Within PBE+D3(BJ), diaspore (HAlO2) (remark: without LO-TO splitting) is found to have a highest zone-center phonon frequency of 2814 cm-1. As measured, HAlO2 (boehmite, orthorhombic, Cmc21) has a highest zone-centre phonon of 3290 cm⁻¹ (powder, 300 K, FTIR).
YInN2 [P4/mmm] was studied in PET-MAD-S 1.6 (machine-learned potential) (remark: without LO-TO splitting), where its highest zone-center phonon frequency equals 462 cm-1.
ordered WGe0.8Si1.2 [Cm] was studied in MACE-MPA-0 (machine-learned potential) (remark: without LO-TO splitting), where its highest zone-center phonon frequency equals 371 cm-1.
Within MACE-MPA-0+D3(BJ) (machine-learned potential), ordered In0.5Ga0.5S [P3m1] (remark: without LO-TO splitting) is found to have a highest zone-center phonon frequency of 323 cm-1.
L12 Ni3Fe [Pm-3m] was studied in DFT (PBEsol) (remark: without LO-TO splitting), where its highest zone-center phonon frequency equals 287 cm-1.
Within DFT (PBEsol), Ba2ZrSnO6 [Fm-3m] (at p = 6 GPa) (remark: without LO-TO splitting) is found to have a highest zone-center phonon frequency of 808 cm-1.
Within r2SCAN meta-GGA, VFe2Al [Fm-3m] (remark: without LO-TO splitting) is found to have a highest zone-center phonon frequency of 394 cm-1.
NaLiHg [P-6m2] (at the lattice parameters of NaAuHg) was studied in RPBE (remark: without LO-TO splitting), where its highest zone-center phonon frequency equals 302 cm-1.
HfZrN2 [P4/mmm] was studied in DFT (PBE) (remark: without LO-TO splitting), where its highest zone-center phonon frequency equals 498 cm-1.
Within PBE+D3(BJ), ordered GaSe0.5S0.5 [P-3m1] (remark: without LO-TO splitting) is found to have a highest zone-center phonon frequency of 335 cm-1. Experiment gives GaSe0.5S0.5 (alloy, layered hexagonal, P63/mmc) a highest zone-centre phonon of 340 cm⁻¹ (Raman spectroscopy).
half-Heusler ScAuSn [F-43m] (+3% [001] uniaxial strain, lateral dimensions fixed) was studied in DFT (PBE) (remark: without LO-TO splitting), where its highest zone-center phonon frequency equals 186 cm-1.
alpha-zirconium was studied in MACE-MPA-0 (machine-learned potential) (remark: without LO-TO splitting), where its highest zone-center phonon frequency equals 108 cm-1.
ordered In0.5Ga0.5Se [P63mc] was studied in r2SCAN+rVV10 (remark: without LO-TO splitting), where its highest zone-center phonon frequency equals 270 cm-1.
Within PET-OMAD-S (machine-learned potential), a 2D sheet of zirconium(IV) sulfide (remark: without LO-TO splitting) is found to have a highest zone-center phonon frequency of 337 cm-1.
Within PET-OMat-S (machine-learned potential), GaYN2 [R3m] (remark: without LO-TO splitting) is found to have a highest zone-center phonon frequency of 610 cm-1.
Pb2SiC [P-6m2] was studied in DFT-LDA (remark: without LO-TO splitting), where its highest zone-center phonon frequency equals 326 cm-1.